DFT results

We ran DFT-LDA on Ba3Cs2O14P4 (space group P212121) and found that its length of lattice vector a is 8.863 Å, its unit-cell edge length b is 9.373 Å and its cell length c is 18.405 Å. Experiment gives it a = 9.017, b = 9.606, c = 18.689 Å (296 K, diffraction, on the paper's own axes).

When skutterudite CeRu4Sb12 is calculated with HSE06 hybrid DFT, the formation enthalpy is -0.5 eV per atom.

When defect chalcopyrite Ga2S4Zn is calculated with r²SCAN+rVV10, the formation enthalpy is -0.9 eV per atom.

When BNaO2 (space group R-3c) is calculated with r²SCAN0, the formation enthalpy is -2.5 eV per atom. In experiments on BNaO2 (R-3c), the formation enthalpy is -977 kJ/mol (298 K).

We ran OFR2 on B20 GaPd and found that its V/N is 15 A^3/atom. In experiments on it, the volume is 14.68 Å³/atom (295 K, diffraction).

We ran vdW-DF2 on monoclinic perovskite BiMnO3 (space group C2/c) and found that its computed Eg is 0.0 eV. Measurements on it find a band gap of 0.9 eV (monoclinic distorted perovskite, powder, soft X-ray emission and absorption).

When As2Na2OTi2 (space group I4/mmm) is calculated with r²SCAN+D3 (remark: in its own antiferromagnetic order), the net magnetization is 0.0 μB/atom.

We ran BEEF-vdW, with its ensemble's spread on cubic Laves phase Ir2Sc and found that its formation enthalpy is -0.7 eV per atom. Experimentally, it has a formation enthalpy of -199 kJ/mol (by direct synthesis calorimetry).